Simulation summary

formula	space group	case	experiment	theory	remark	result
Ru₂CuSc₃	P3̄m1	-	-	PBEsol	-	density of states N(E) averaged over approximately E_F ± 0.4 eV 0.518 states/eV per atom
Cu2TlSe2	I4/mmm	-	formation enthalpy -118.6 kJ/mol (298 K, EMF of cells with a Cu+ solid electrolyte)	PET-MAD-S 1.6 (machine-learned potential)	-	formation energy from the elements -0.32 eV atom⁻¹
PbCdTe2	R-3m	neutral Pb-on-Cd antisite, 28-atom cell, from the pure elements	-	LDA	-	formation energy E_f -0.14 eV
BAs	P3m1	2D slab, 4 ML	-	LDA	-	electron band mass 0.30 m0
GeSi2N4	P21/m	(010) surface, 7.4 Å film	-	PBE0@PBE	-	calculated smallest valence-to-conduction band gap at the same k-point 3.012 eV
TiPtSe2Te2	-	sheet	-	r2SCAN	-	calculated band gap 0.39 eV
TiAu2	I4/mmm	(001) surface, 16.9 Å film	-	PBEsol	-	workfunction 5.24 eV
α-HGaO2	Pnma	(010) surface, 7.4 Å film	-	LDA	doubtful: it includes the strain energy of another functional's geometry	surface energy 1.61 J m⁻²
γ-AlLiO₂	-	(0 0 1) slab, 9.4 Å thick film	-	PBEsol	-	average nearest-neighbor distance ⟨d_NN⟩ 1.767 Å; slab thickness d between the centres of the outermost atoms 8.016 Å; minimum nearest-neighbour distance 1.670 Å
TiHfS₄	Cmmm	substitutional Zr on the Hf site, substitution level 1/4	-	PBEsol	-	ΔE_sub 0.10 eV
anti-CdI2-type Ti2O	P-3m1	(10-10) surface, 5.2 Å film	-	PBE	-	surface energy 2.50 J m⁻²
CuRhF₈	Imm2	(1 0 0) slab, 9.3 Å thick film	-	PBEsol	-	workfunction 8.46 eV
Al₂Ga₂InAs₅	R3m	(112̄0) slab, 6.1 Å thick film	-	PBEsol	-	CBM depth below vacuum 4.91 eV
NiCoSi₂	P2₁	(1 0 0) slab, 8.8 Å thick film	-	MACE-MPA-0 (machine-learned potential)	-	surface energy 1.99 J m⁻²
α-Ga2O3	R-3c	(0001) surface, 6.8 Å film	Ga2O3 (C2/m): electron affinity 4 eV (approximate)	HSE06@PBE	-	CBM depth below vacuum 3.88 eV
Hf₅SiN₈	F4̄3m	neutral Hf vacancy defect (4-fold site), 28-site supercell	-	PBE	doubtful: the moment doesn't fit the electron count, so bands are partly filled on this k-mesh	total magnetic moment per cell 2.296 Bohr magnetons; maximum local spin moment 0.318 Bohr magnetons
AlCrMo	I4mm	-	-	SevenNet-l3i5 (machine-learned potential)	-	modulus of rigidity (Hill average) 57.96 GPa; isotropic Young's modulus in the Voigt–Reuss–Hill (VRH) scheme 156.2 GPa; elastic stiffness constant C11 211.8 GPa; elastic stiffness constant C12 160.1 GPa; elastic stiffness constant C13 131.7 GPa; elastic stiffness constant C33 268.3 GPa
PtSSe	P3m1	substitutional N on the S site (site 4 of 4), 25% N-doped	-	rev-vdW-DF2	-	unit-cell parameter a 3.623 Å; lattice constant c 19.14 Å; doped-site bond distance d_avg, averaged over the 3 nearest neighbours 2.252 Å; change in cell volume per atom -6.021 %
SnGe₄CSi₁₄	P1	-	-	MACE-MPA-0 (machine-learned potential)	-	modulus of rigidity (Hill average) 38.53 GPa; isotropic Young's modulus in the Voigt–Reuss–Hill (VRH) scheme 97.51 GPa; largest normal-mode wavenumber at the simulation cell's Brillouin-zone center 467.1 cm^-1; energy relative to the composition-weighted average of Ge₂CSi₇ and SnGe₂Si₇ in their P1 forms -4.785 meV atom⁻¹; Poisson's ratio (Hill) 0.265; calculated Vickers hardness (empirical relation) 5.818 GPa
Cd₅S₄Se	R3m	(112̄0) slab, 4.2 Å thick film	-	AM05	-	calculated band gap 2.39 eV
MnP-type ZrTe	-	(0 1 0) slab, 5.6 Å thick film	-	PBEsol	-	workfunction 3.80 eV
A15 Nb3Sn	Pm-3n	-	NbSn0.3333 (alloy, Pm-3n): formation enthalpy -21.59 kJ/mol (298 K, Knudsen effusion mass spectrometry at high temperature)	PBEsol	-	formation energy from the elements -0.22 eV atom⁻¹
Co2NiSi6	I4/mmm	-	-	PBE+rVV10L	-	density of states N(E) averaged over approximately E_F ± 0.4 eV 0.250 states/eV per atom
SnGeTeSe	Cm	-	-	PBEsol	-	energy relative to the composition-weighted average of SnGeTe₂ and SnGeSe₂ in their Cm forms 14.09 meV atom⁻¹